Calculated properties

Compound	Space group	Case	Functional	Volume [Å³ per atom]	expt.
Mn<sub>4</sub>GaAlB<sub>4</sub>	C2/m	biaxial ε<sub>∥</sub> = +1.5%, (010) plane	CHGNet 0.3.0 (machine-learned potential)	9.5	-
Cd2STe	Cm	-	DFT-PBEsol	29.2	-
Mn<sub>3</sub>Sn	P6<sub>3</sub>/mmc	-	DFT-PBEsol	13.2	-
NaInSe<sub>2</sub>	R-3m	[1-100] axis strained uniaxially by -1.2%	DFT-PBEsol	23.7	unstrained NaInSe2 (R-3m): volume 23.79 Å³/atom (diffraction)
ordered NbAs<sub>0.5</sub>P<sub>0.5</sub>	Cm	[100] axis strained uniaxially by -1.5%	DFT-PBEsol	16.2	-
ZrTiSe4	Cmmm	-	DFT-PBEsol	23.9	ZrTiSe4 (P2/m): volume 23.13 Å³/atom (diffraction)
L12 Au<sub>3</sub>Ni	-	P = 4 GPa	PET-OMat-S (machine-learned potential)	15.8	-
InGa2Sb2As	P3m1	at 6 GPa	DFT-r2SCAN	26.3	-
GdNi	Cmcm	-	MACE-MPA-0 (machine-learned potential)	20.7	volume 20.66 Å³/atom (diffraction)
Au<sub>2</sub>Ag	P6<sub>3</sub>/mmc	-	PET-OMAD-S (machine-learned potential)	17.1	-
alpha-Hg	R-3m	-	SevenNet-l3i5 (machine-learned potential)	32.1	volume 23.35 Å³/atom (diffraction)
CoAl<sub>3</sub>	P4/mmm	[100] axis strained uniaxially by +2.4%	PET-OMat-S (machine-learned potential)	14.4	-
LiH	Fm-3m	-1.5% uniaxial strain along [110]	MACE-MPA-0 (machine-learned potential)	7.9	unstrained LiH (Fm-3m): volume 8.16 Å³/atom (diffraction)
FeCoB<sub>2</sub>	Amm2	[100] axis strained uniaxially by +2%	DFT-PBE	7.9	-
HfV<sub>4</sub>C<sub>3</sub>	P6<sub>3</sub>/mmc	-	DFT-r2SCAN	11.2	-
CdZnAsCl	R3m	P = 1 GPa	DFT-PBEsol	24.6	-
NbWSi<sub>4</sub>	P2<sub>1</sub>/m	biaxial ε<sub>∥</sub> = +1.2%, (001) plane	MACE-MPA-0 (machine-learned potential)	14.2	-
diamond cubic Si	Fd-3m	-	GFN1-xTB (tight binding)	22.0	volume 20.02 Å³/atom (300 K, diffraction)
brookite TiO<sub>2</sub>	-	[001] axis strained uniaxially by -2%	DFT-PBE	10.9	unstrained TiO2 (Pbca): volume 10.72 Å³/atom (diffraction)
Sn<sub>2</sub>BiNbO<sub>6</sub>	Pmm2	-	r2SCAN+rVV10	16.1	-
Sn<sub>2</sub>GeP<sub>4</sub>	P2<sub>1</sub>/m	-	PET-OMAD-S (machine-learned potential)	26.3	-
ordered Cd<sub>0.5</sub>Zn<sub>0.5</sub>Te	R3m	biaxial ε<sub>∥</sub> = -3.6%, (0001) plane	DFT-PBE	31.3	-
Zr<sub>2</sub>Nb<sub>3</sub>N<sub>5</sub>	R-3m	-	PET-MAD-S 1.6 (machine-learned potential)	11.4	-
Cd6STe5	P-4m2	-	Stillinger-Weber (force field)	32.3	-
Cu2O	Pn-3m	-	PET-OMAD-S (machine-learned potential)	12.6	volume 12.96 Å³/atom (diffraction)
CdZn3S2Se2	P3m1	-	Stillinger-Weber (force field)	22.4	-
zinc-blende CdSe	-	biaxial ε<sub>∥</sub> = +1%, (001) plane	r2SCAN+rVV10	28.7	unstrained CdSe (P63mc): volume 28.05 Å³/atom (diffraction)
LaNaO<sub>2</sub>	R-3m	P = 10 GPa	PET-OMat-S (machine-learned potential)	18.2	-
Y<sub>2</sub>ScAlO<sub>6</sub>	P-6m2	-	SevenNet-l3i5 (machine-learned potential)	13.0	-
MnCoNi<sub>2</sub>	F-43m	-	DFT-PBE	11.6	-
ordered W<sub>0.5</sub>Mo<sub>0.5</sub>S<sub>2</sub>	P-6m2	[11-20] axis strained uniaxially by +1%	PET-OMAD-S+D3(BJ) (machine-learned potential)	16.5	-
HfVS<sub>4</sub>	Pc	-	DFT-PBEsol	17.5	-